According to PET-OMAD-S (machine-learned potential), hexagonal close-packed magnesium ((10-10) in-plane biaxial strain of +3%) has a strain energy of 8.019 meV/atom and an average in-plane stress (tensile positive) of 1.919 GPa.
At the mBJ level, B3 aluminum antimonide shows a theoretical band gap of 1.75 eV. As measured, AlSb (F-43m) has a band gap of 1.62 eV (cubic, 298 K).
At the r²SCAN level, cubic W3Ni (space group Pm-3m) shows a lowest zone-center optical phonon frequency (negative if imaginary) of 152.0 1/cm, a λep of 0.561 and an electron MFP at 300 K of 4.910 nm.
At the PBE+D3(BJ) level, trigonal SrCu2Sb2 (space group P-3m1) shows a DOS within ~0.2 eV of EF of 0.424 states/eV per atom.
At the GGA-PBE level, wurtzite zinc oxide ((0001) in-plane biaxial strain of +1.6%) shows a harmonic average of the effective mass of holes over crystal directions of 0.422 mₑ. Experimentally, unstrained ZnO (wurtzite, P63mc) has a hole mass of 0.59 m_e.
According to GGA-PBEsol, zinc-blende ZnS (uniaxially strained by -1% along [110]) has a volume of 19.1 Å3/atom. As measured, unstrained ZnS (F-43m) has a volume of 19.09 Å³/atom (diffraction).
At the PET-OMAD-S (machine-learned potential) level, cubic Li2RhAl (space group F-43m) (remark: without LO-TO splitting) shows a highest optical phonon frequency at Γ of 442 1/cm.
At the GFN1-xTB (tight binding) level, rhombohedral Al2PAs (space group R-3m) shows a K0 of 88 GPa.
According to r²SCAN, tetragonal AlGa2N2P (space group I-4m2) has a theoretical band gap of 0.48 eV.
According to CHGNet 0.3.0 (machine-learned potential), β-silver iodide (space group P6_3mc) (P = 1 GPa) (remark: doubtful: it relaxed to a cell whose proportions differ from the given one's by over 8%; without LO-TO splitting) has a highest optical phonon frequency at Γ of 102 1/cm. As measured, AgI (P63mc) has a highest zone-centre phonon of 112 cm⁻¹ (nanostructure, Raman scattering).
At the r²SCAN level, B1 scandium monoselenide (uniaxially strained by +1.5% along [110]) shows a DOS within ~0.2 eV of EF of 0.605 states/eV per atom, an average electron speed at the Fermi level of 6.554 10⁵ m/s, a ħω_p (directional average) of 5.943 eV, a direction-averaged resistivity scaling figure of merit (ρ0λ) of 9.717 10⁻¹⁶ Ω m², a strain energy of 1.376 meV/atom and a uniaxial stress (tension positive) of 1.356 GPa.
At the GGA-PBE level, antifluorite sodium oxide (remark: without LO-TO splitting) shows a highest optical phonon frequency at Γ of 268 1/cm.
At the revPBE+D3(BJ) level, rock-salt calcium telluride shows a volume of 30.5 Å3/atom. In experiments on it, the volume is 31.93 Å³/atom (diffraction).
At the optB86b-vdW level, rhombohedral RuMo (space group R-3m) shows a volume of 14.6 Å3/atom.
At the AM05 level, tetragonal WMo (space group P4/nmm) shows a volume of 15.5 Å3/atom.
According to HSE, In2PAs (space group I-42d) has a theoretical Eg (direct) of 0.934 eV.